Simulation summary

rutile (titanium dioxide), (001) slab, 5.8 Å film; HSE; calculated E_gap: 4.33 eV; vs lab value: bulk TiO2 (rutile, P42/mnm): band gap 3.1 eV (bulk)
Ge3Sn2SiN8 (#6); PW91; calculated E_gap: 1.40 eV
BiSbS3 (R3m), sheet, 2 layers; DFT-LDA; calculated E_gap: 0.44 eV
rock-salt potassium fluoride, (110) slab, 5.6 Å film; GGA-PBEsol; calculated E_gap: 4.50 eV; vs lab value: bulk KF (Fm-3m): band gap 10.9 eV
NbAsP (#12), (100) slab, 12.1 Å film; GGA-PBE; calculated E_gap: 0.00 eV
Ca2SbCl (#156), (11-20) slab, 4.6 Å film; HSE06@PBE; calculated E_gap: 2.03 eV
Zn2PI (P3m1), (11-20) surface, 4.0 Å film; PBE0@PBE; calculated E_gap: 4.44 eV
In2GaB3N3P3 (P31m); BLYP (remark: doubtful: the gap is so narrow that the bands may be crossed or inverted); calculated E_gap: 0.13 eV
BaSr3Zr4O12 (#229); PBE0+D3(BJ); calculated E_gap: 5.52 eV
Si5C3SnGe (#8); AM05; calculated E_gap: 0.00 eV
beta-bismuth trifluoride, (100) slab, 9.8 Å film; HSE; calculated E_gap: 5.80 eV
YScTa2O8 (P2); HSEsol; calculated E_gap: 5.73 eV
Zn2Cd2SSeTe2 (Pm); HSE03; calculated E_gap: 0.92 eV
Zr2PdZn (#123); GGA-PBE; calculated E_gap: 0.00 eV
Cs2PbSnBr2Cl4 (#139); PBE0@PBE; calculated E_gap: 2.26 eV
LiSr3CaGaAs4 (#8); HSE06@PBE; calculated E_gap: 0.68 eV